First-principles data

thortveitite-type In$_2$Si$_2$O$_7$ by B3LYP => theoretical energy band gap 4.76 eV
GeSnO$_4$ in Cmmm, -3% uniaxial strain along [010] by PBEsol => theoretical energy band gap 1.07 eV
AgSbSeTe in P3m1, -1% biaxial strain in the (0001) plane by PW91 (remark: doubtful: the gap is so narrow that the bands may be crossed or inverted) => theoretical lowest direct band-gap energy E$_{dir}$ 0.481 eV
wurtzite AlN, -4.5% biaxial strain in the (11-20) plane by MEAM (force field) => volume 10.2 Å³ per atom [observed: unstrained AlN (P63mc): volume = 10.43 Å³/atom (diffraction)]
Ga2Al2GeO8 in Cm, +2% uniaxial strain along [001], other dimensions held by SevenNet-l3i5 (machine-learned potential) => total energy per atom referenced to zero strain 3.987 meV per atom, tension-positive uniaxial stress 5.839 GPa
Ti$_3$Nb$_2$N$_5$ in R$\bar{3}$m by PBE => volume 10.1 Å³ per atom
Ca$_2$Mg$_4$SbBi$_3$ in Cm by HSE06@PBE => theoretical energy band gap 1.29 eV
MoTe$_2$, 2D slab by PBEsol => VBM depth below vacuum 4.95 eV